Computed values

compound & space group & system & theory & calculated smallest direct gap [eV] & experimental value \\
\hline
BaPb₃O₄ & I4mm & - & MN15 & 4.551 & - \\
GaSeH & P1 & - & HISS & 2.804 & - \\
RbKCaH4 & I4mm & - & HSE06 & 4.522 & - \\
Ba3CaTe4 & Cmmm & -1% biaxial strain in the (001) plane & HSE06 & 2.235 & - \\
hafnium(IV) selenide & R3̄m & +3% biaxial strain parallel to (0001), zero out-of-plane strain & SCAN+rVV10 & 1.729 & unstrained HfSe2 (1T, P-3m1): smallest direct gap 2.02 eV (reflectivity) \\
Ag₃In₂I₅ & C2/m & - & HSE06 & 2.615 & - \\
BeZn₃Te₄ & P3m1 & - & r2SCAN+rVV10 & 2.065 & - \\
InAl4NAs4 & Imm2 & - & HSE06 & 1.343 & - \\
β-trisilicon tetranitride & P6₃/m & - & r2SCAN+rVV10 & 5.180 & Si3N4 (γ, spinel, Fd-3m): band gap 5.05 eV \\
CsYO₂ & R3̄m & - & HSE06 & 4.167 & - \\
GaAlN₂ & P4/mmm & - & HSE06 & 3.679 & - \\
ZnTeO₄ & P2/c & +3.6% biaxial strain parallel to (010), zero out-of-plane strain & DD-PBE0+SOC & 3.137 & - \\